Simulation summary

Q: What does DFT (PBEsol) give for FeB-type ZrGe?
A: The calculated bandgap is 0.0 eV.
Experiment gives it a band gap of 0 eV (metallic, no gap).

Q: What does DFT-LDA give for AlGa6BN4As4 in #1 (-1.5% biaxial strain in the (001) plane)?
A: The calculated bandgap is 0.0 eV.

Task: estimate the vdW-DF3-opt1 result for Cu4Cd3GeBi4 in #215.
Answer: V/N 22 Å³ per atom

Q: What does DFT (PBEsol) give for Sn3PdNi12 in P4/mmm?
A: The density of electronic states g(E) within roughly 0.4 eV on either side of the Fermi level is 1.136 states/eV per atom, the spin polarization near EF is -16.01 % and the largest single-site spin moment (m_max) is 0.446 μ_B.

Task: estimate the DFT (PBEsol) result for AuScTe2 in #166.
Answer: density of electronic states g(E) within roughly 0.2 eV on either side of the Fermi level 0.193 states/eV per atom and mean magnitude of the group velocity on the Fermi surface 3.990 10⁵ m/s

Q: What does SevenNet-l3i5 (machine-learned potential) give for Ni2Pt2CoFe in #187?
A: The V/N is 13 Å³ per atom.

Task: estimate the HSE06 hybrid DFT result for PbAgSeF in #129 (+2% biaxial strain in the (001) plane).
Answer: strain perpendicular to the (001) plane -2.574 %

Q: What does SevenNet-l3i5 (machine-learned potential) give for Sr2Pd3ZnGe4 in P-4m2?
A: The elastic modulus C44 is 22.14 GPa, the Poisson's ratio (Hill) is 0.393, the longitudinal sound speed in the polycrystalline material is 3.770 km s⁻¹, the polycrystalline transverse sound velocity is 1.582 km s⁻¹ and the Debye characteristic temperature from elastic data is 194.7 K.

Q: What does vdW-DF-cx give for Pb6Se5Te in #164 (remark: doubtful: it includes the strain energy of another functional's geometry)?
A: The E_form is -0.6 eV per atom.

Task: estimate the PET-MAD-S 1.6 (machine-learned potential) result for GaZn2La4 in #166.
Answer: bulk modulus 33 GPa

Task: estimate the HSE06 hybrid DFT result for AgSbSe in Pnma (-0.8% uniaxial strain along [001]).
Answer: calculated Eg (direct) 0.681 eV

Task: estimate the DFT (PBEsol) result for Cr4Cd2CAs in P-3m1 (remark: not the ground state; doubtful).
Answer: elastic modulus C33 290.9 GPa, elastic modulus C44 79.67 GPa, Poisson's ratio (Hill) 0.272, longitudinal sound speed in the polycrystalline material 5.870 km s⁻¹, polycrystalline transverse sound velocity 3.287 km s⁻¹ and Debye characteristic temperature from elastic data 460.8 K

Q: What does r²SCANh give for Zn3LiKO4 in #8?
A: The calculated bandgap is 3.0 eV.

Q: What does r2SCAN meta-GGA give for Hf8Pd4As3P in Cm?
A: The V/N is 18 Å³ per atom.

Task: estimate the DFT (PBEsol) result for BeHgZn3S5 in Imm2.
Answer: electron effective mass m* 0.19 m_e

Q: What does TPSS give for PtNiSi in P4/nmm?
A: The density of electronic states g(E) within roughly 0.2 eV on either side of the Fermi level is 0.112 states/eV per atom.

Task: estimate the rev-vdW-DF2 result for Mo2PtSe2Te4 in #187.
Answer: V/N 25 Å³ per atom

Q: What does r2SCAN meta-GGA give for Hg3Cd2S5 in R-3m?
A: The calculated bandgap is 0.0 eV.

Task: estimate the HLE17 result for CdNaBr3 in #148 (remark: doubtful).
Answer: hole effective mass (harmonic mean over directions) 2.069 m_e

Task: estimate the DFT (PBEsol) result for Al2Ga2Sb3As in P3m1.
Answer: elastic modulus C44 24.93 GPa, Poisson's ratio (Hill) 0.268, empirical-model Hv 4.648 GPa, longitudinal sound speed in the polycrystalline material 4.491 km s⁻¹, polycrystalline transverse sound velocity 2.529 km s⁻¹ and Debye characteristic temperature from elastic data 278.1 K

Q: What does EV93 give for Co2Fe2Ni3 in #44?
A: The density of electronic states g(E) within roughly 0.2 eV on either side of the Fermi level is 0.861 states/eV per atom, the spin polarization near EF is -66.44 % and the largest single-site spin moment (m_max) is 2.699 μ_B.

Q: What does CHGNet 0.3.0 (machine-learned potential) give for rock-salt ZrN?
A: The shear modulus (VRH average) is 48.02 GPa, the modulus of elasticity (Hill average) is 134.3 GPa, the elastic modulus C11 is 289.8 GPa, the elastic modulus C12 is 185.0 GPa, the elastic modulus C44 is 45.29 GPa and the Poisson's ratio (Hill) is 0.398.
In the lab, ZrN (Fm-3m) shows a shear modulus of 159 GPa (NaCl type), a Young's modulus of 500 GPa (cubic), a C11 of 471 GPa (295 K, neutron scattering), a C12 of 88 GPa (295 K, neutron scattering), a C44 of 138 GPa (rock salt) and a Poisson's ratio of 0.25.

Task: estimate the r2SCAN meta-GGA result for Zn3Cd2MgTe6 in #156.
Answer: electron effective mass m* 0.12 m_e

Task: estimate the MACE-MPA-0+D3(BJ) (machine-learned potential) result for RhZrLiSi in #216.
Answer: shear modulus (VRH average) 85.20 GPa, modulus of elasticity (Hill average) 226.0 GPa, elastic modulus C11 295.3 GPa, elastic modulus C12 178.0 GPa, elastic modulus C44 109.5 GPa and Poisson's ratio (Hill) 0.327